DFT results

| Compound | Symmetry | System | Method | Remark | Result | lab value |
|---|---|---|---|---|---|---|
| Co₂TiSi | Fm3̄m | spin-restricted | r2SCAN | - | mass per unit volume 7.04 g cm⁻³; cohesive energy 5.22 eV atom⁻¹; DOS at the Fermi level 1.32 per eV per atom | - |
| Tl₄OBr₂ | P2₁/m | - | r2SCAN, averaged at 300 K | - | ⟨m_h*⟩ 0.62 m_e | - |
| RbKMoO4 | C2/m | - | HSE06 | - | calculated band gap 5.9 eV | - |
| NaPtSi | Pnma | - | r2SCAN+rVV10, from the optical spectrum | - | free-carrier plasma energy 4.66 eV | - |
| BeB₂C₂ | Pbcm | - | r2SCAN | - | atomic volume 8 Å3/atom | - |
| Ti₂Be₂Ga | Fdd2 | - | a learned potential, on a structure that the potential relaxed and DFT didn't | - | V_MLIP (MLIP-relaxed geometry, not DFT-relaxed) 13.06 Å3/atom; formation energy from a machine-learning potential on its own relaxed structure without DFT relaxation -0.236 eV atom⁻¹; ML-potential decomposition energy (negative if stable, structure relaxed by the potential and not by DFT) 82 meV/atom | - |
| GaI | Cmcm | - | r2SCAN+rVV10 | without LO-TO splitting | ω_max(Γ) 102 cm^-1 | - |
| Ga6Ge2SiS3 | Pna21 | - | HSE06 | - | calculated E_g (direct) 1.81 eV | - |
| LuScAl₂O₆ | P31m | spin-restricted | r2SCAN | - | calculated E_g (direct) 4.87 eV | - |
| Li₂RhH₃ | Immm | - | r2SCAN | - | mass per unit volume 3.88 g cm⁻³; decomposition energy (negative if stable) 17 meV/atom; cohesive energy 3.03 eV atom⁻¹; DOS at the Fermi level 0.10 per eV per atom | - |
| Zr₉Ga₇ | P312 | - | r2SCAN | - | mass per unit volume 6.83 g cm⁻³; cohesive energy 4.99 eV atom⁻¹; DOS at the Fermi level 0.63 per eV per atom | - |
| Ta5Mo2B4C4 | Immm | - | PBEsol | - | spin polarization of the current (negative for minority spin) 0.0 %; ħω_p,max − ħω_p,min 2.74 eV | - |
| zinc blende copper(I) chloride | - | - | DD-r2SCANH with spin-orbit coupling | - | offset of the lowest direct gap above the band gap computed with DD-r²SCANH 0.00 eV | - |
| Tl2ZnGeTe4 | I-42m | - | HSE06 | - | calculated band gap 0.7 eV | - |
| Na₃Hg₆Sn₄F₂₃ | P1 | - | r2SCAN | - | atomic volume 17 Å3/atom | - |
| lead sulfide (PbS) | Immm | - | r2SCAN | - | effective mass of electrons 0.34 m_e | PbS (Fm-3m): electron mass = 0.16 m_e (300 K, n-type, 1-17e17 cm-3, apparent Faraday mass assuming spherical energy surfaces, Faraday rotation) |
| Sb2SiS4F4 | C2 | - | HSE06 | - | calculated E_g (direct) 2.85 eV | - |
| Ge₂(OH)Br·H₂O | Cm | - | r2SCAN+rVV10 | - | ΔH_f -0.8 eV atom⁻¹ | - |
| MoTe2 | P63/mmc | - | HSE06+D3 | - | calculated E_g (direct) 1.34 eV; mass per unit volume 8.49 g cm⁻³ | smallest direct gap = 1.06 eV (roughly, as the A exciton's energy, at an unstated temperature, by spectroscopic ellipsometry, on exfoliated multilayer flakes), density = 7.7 g/cm³ |
| Hg₃Te₂Cl₂ | I2₁3 | - | r2SCAN+rVV10 | - | ΔH_f -0.6 eV atom⁻¹ | - |
| Ca₃P | Pnma | - | r2SCAN | - | mass per unit volume 2.02 g cm⁻³; decomposition energy (negative if stable) 88 meV/atom; cohesive energy 3.16 eV atom⁻¹; DOS at the Fermi level 0.26 per eV per atom | - |
| BeBP₃O₁₀ | P2₁ | - | r2SCAN+rVV10 | - | mass per unit volume 2.14 g cm⁻³; cohesive energy 5.75 eV atom⁻¹ | - |
| SrHgSn₂O₆ | Pmn2₁ | temperature: 300 | Boltzmann equation in PET-MAD, on a structure that the potential relaxed and DFT didn't | - | mean lattice thermal conductivity κ_L at 300 K (BTE, machine learning potential) 2.02 W m-1 K-1; κ_L along the highest-κ_L direction (BTE, MLIP, 300 K) 2.20 W m-1 K-1; lattice thermal conductivity along the least conductive direction at 300 K (BTE, machine-learned potential) 1.87 W m-1 K-1; highest-to-lowest directional ratio of lattice thermal conductivity κ_l at 300 K obtained by solving the BTE with a machine learning potential (MLP) 1.17; Tr(κ_L)/3 of the isotope-pure crystal at 300 K from the phonon Boltzmann equation with an ML interatomic potential 2.02 W m-1 K-1; MLIP-predicted mean relative line width of the phonon modes at 300 K from the Peierls-Boltzmann equation 4.5 % | - |
| potassium nonahydridorhenate (K₂ReH₉) | P6̄2m | - | r2SCAN | - | Raman scattering efficiency of the strongest peak in the 1800–2800 cm⁻¹ range 266.7 10⁻⁹ per cm and steradian | - |
| Ba₂Si₂TeO₈ | P4bm | - | r2SCAN | - | net magnetization 0.0 μ_B/atom | - |
| germanium diiodide (GeI₂) | P6₃/mmc | - | HSE06 | - | calculated E_g (direct) 2.81 eV | GeI2 (P-3m1): band gap = 2.59 eV (optical measurement) |
| SrCu₄Sn₂ | I4/mcm | - | r2SCAN | - | ΔH_f -0.2 eV atom⁻¹ | - |
| SrPt₂Ga₂ | P4/nmm | - | r2SCAN | - | net magnetization 0.0 μ_B/atom | - |
| ThSeS | Pnma | - | r2SCAN | - | net magnetization 0.0 μ_B/atom | - |
| Cd₂ZnTe₃ | Cmc2₁ | - | r2SCAN+rVV10 | - | ΔH_f -0.5 eV atom⁻¹ | - |
| K₂LiWSb₃O₁₂ | P312 | temperature: 300 | Boltzmann equation in PET-MAD, on a structure that the potential relaxed and DFT didn't | - | κ_C/(κ_P + κ_C) at 300 K (phonon BTE, ML potential) 8 %; four-phonon scattering fraction for heat-carrying phonons at 300 K (BTE, MLIP) 8 %; phonon mean free path at 50% cumulative lattice thermal conductivity at 300 K (BTE, machine-learning potential) 14.3 nm | - |
| Y₂BeGe₂ | P4/mbm | - | PBEsol with the coupling to phonons | - | Sommerfeld coefficient 5.15 mJ/(mol K²) | - |